Computed values

HSE06 gives TaPt6Pb [#123] a calculated E_gap of 0.00 eV.

LDA predicts that Mg2CdSe3 [C2/m] has a calculated E_gap of 0.43 eV.

DSH gives cadmium metastannate [#62] a calculated E_gap of 3.20 eV. In experiments on it, the optical gap is 3.0 eV (at an unstated temperature).

optB88-vdW predicts that Tl4MnSnF12 [#166] (under biaxial strain of +1% in the (0001) plane) has a calculated E_gap of 2.15 eV.

vdW-DF predicts that YSc3O6 [#148] has a calculated E_gap of 4.19 eV.

LDA predicts that LiGaSnSe4 [#82] has a calculated E_gap of 1.36 eV.

HSE06 predicts that Sn2Si2CGe3 [#35] (under +1.5% shear between [001] and [010]) has a calculated E_gap of 0.00 eV.

LC-ωPBE predicts that Mg2GeSe4 [#227] (under biaxial strain of +1.5% in the (001) plane) has a calculated E_gap of 5.05 eV. Measurements on unstrained Mg2GeSe4 (orthorhombic, Pnma) find a band gap of 2.02 eV (single crystal).

LDA predicts that Ti6InSn [#25] has a calculated E_gap of 0.00 eV.

GW (G0W0@r2SCAN) gives 2H-SiC [P63mc] (started as wurtzite) a calculated E_gap of 3.30 eV. In experiments on it, the band gap is 3.3 eV (2H, 298 K, indirect, approximate).

PBEsol predicts that Hf6CuAuAl4 [#139] has a calculated E_gap of 0.00 eV.

MGGAC gives RbKPb2P2 [#156] (constrained to the RbKPb2As2 lattice) a calculated E_gap of 0.86 eV.

WC gives YbGa2Al2 [#139] a calculated E_gap of 0.00 eV.

WC gives Ga4Al2As3Sb3 [#156] (under biaxial strain of +1.5% in the (0001) plane) a calculated E_gap of 0.00 eV.

B3PW91 predicts that BeCu2GeS4 [#40] has a calculated E_gap of 1.99 eV.

evGW0@PBEsol gives ZrTiSe2H2Br2 [R3m] (-2.25% biaxial strain in the (0001) plane, other dimensions held) a calculated E_gap of 2.68 eV.

rSCAN gives Cs2MgIBr3 [#71] (P = 1.5 GPa) a calculated E_gap of 4.05 eV.

HSE06 gives C4H7I2NS2 [#9] (+2.4% axial strain in the [010] direction) a calculated E_gap of 3.19 eV.

r²SCAN gives gamma-gallium monoselenide [#160] (+2.4% axial strain in the [1-100] direction) a calculated E_gap of 1.25 eV. Experimentally, unstrained GaSe (R3m) has a band gap of 2.0 eV.

r²SCAN gives zinc telluride [#186] a calculated E_gap of 1.81 eV. As measured, ZnTe (zinc blende, F-43m) has a band gap of 2.25 eV.

r²SCAN gives K2BaPtO4 [#119] (under biaxial strain of +1% in the (001) plane) a calculated E_gap of 0.00 eV.

r²SCAN predicts that ScPt2Cd [#123] (P = 10 GPa) has a calculated E_gap of 0.00 eV.

N12 gives C2H4N4 [P21/c] (at 1.5 GPa) a calculated E_gap of 5.00 eV.

HSE06 gives InAl3P4 [#38] (under biaxial strain of +1% in the (100) plane) a calculated E_gap of 2.02 eV.